First-principles data

Compound	Space group	Method	Remark	Result	observed
La1 Li1 S2	#59	HSE06 hybrid DFT	-	computed least direct gap 2.41 eV; density 3.94 g/cm³	-
B2 ScRh	-	r2SCAN meta-GGA	-	formation energy -1.08 eV/atom	formation enthalpy -189 kJ/mol
Eu1 Pb1 Se2	#166	r²SCAN+rVV10	the magnetic order is undecided	magnetic moment 1.75 μB/atom	-
Rh2TiGa	Fm-3m	r2SCAN meta-GGA	-	magnetic moment 0.00 μB/atom	-
Li1 O2 Rb5 S1	#123	r²SCAN+rVV10	-	density 3.10 g/cm³; energy above competing phases 39 meV/atom; cohesive energy 2.88 eV/atom	-
KCuMnTe2	I-4m2	r2SCAN meta-GGA	-	largest atomic moment 4.18 μB; magnetisation 0.00 T; lead of parallel spins over the best other order -120 meV per magnetic atom	-
η-Mo3Fe3N	#227	r2SCAN meta-GGA	-	volume 12.4 Å³/atom	-
PdBrCl	R-3	G0W0 with spin-orbit coupling	-	computed band gap 1.85 eV	-
I3 N2 Na1 Sr4	#166	r2SCAN meta-GGA	-	magnetic moment 0.00 μB/atom	-
Al1 O4 Sb1	#14	DFT (PBE)	-	magnetic moment 0.00 μB/atom	-
Sc4AuTe2	I4/mcm	DFT (PBE)	-	volume 24.5 Å³/atom	-
CsLiHg2Br6	C2/m	DD-RSH-CAM with spin-orbit coupling	-	computed excess of the least direct gap over the band gap by DD-RSH-CAM 0.16 eV	-